Computed values

Measurements on VO (Fm-3m) find a volume of 8.57 Å³/atom (diffraction). r2SCAN, at 300 K with vibrations gives orthorhombic vanadium(II) oxide (VO) (Pmmn, #59) a volume at 300 K with vibrations by r2SCAN of 9.84 Å³ per atom.

r2SCAN, at 300 K with vibrations gives Zn2SeS (P-4m2) a volume at 300 K with vibrations by r2SCAN of 21.29 Å³ per atom.

r2SCAN, at 300 K with vibrations predicts that olivine-type CaYGaO4 has a volume at 300 K with vibrations by r2SCAN of 14.19 Å³ per atom.

r2SCAN, at 300 K with vibrations gives trigonal Co7Ni2 (P-31m, #162) a volume at 300 K with vibrations by r2SCAN of 10.81 Å³ per atom.

r2SCAN+rVV10, at 300 K with vibrations gives BaDyCuTe3 (Cmcm) a volume at 300 K with vibrations by r2SCAN of 31.16 Å³ per atom.

r2SCAN, at 300 K with vibrations gives monoclinic Y5ZrN6 (C2/m, #12) a volume at 300 K with vibrations by r2SCAN of 14.23 Å³ per atom.

r2SCAN, at 300 K with vibrations gives monoclinic WGeAs (C2/m, #12) a volume at 300 K with vibrations by r2SCAN of 16.99 Å³ per atom.

r2SCAN+rVV10, at 300 K with vibrations gives cubic Sc3InO (Pm-3m, #221) a volume at 300 K with vibrations by r2SCAN of 17.49 Å³ per atom.

r2SCAN, at 300 K with vibrations gives CaDyScSe4 (P2/m) a volume at 300 K with vibrations by r2SCAN of 27.59 Å³ per atom.

Experiment gives LiNb3O8 (P21/c) a volume of 11.39 Å³/atom (diffraction). r2SCAN, at 300 K with vibrations predicts that monoclinic lithium triniobate (LiNb3O8) (P21/c, #14) has a volume at 300 K with vibrations by r2SCAN of 11.63 Å³ per atom.

r2SCAN, at 300 K with vibrations gives rhombohedral ScInF6 (R-3, #148) a volume at 300 K with vibrations by r2SCAN of 15.94 Å³ per atom.

r2SCAN, at 300 K with vibrations predicts that triclinic CaAl2Si6O16 (P1, #1) has a volume at 300 K with vibrations by r2SCAN of 13.34 Å³ per atom.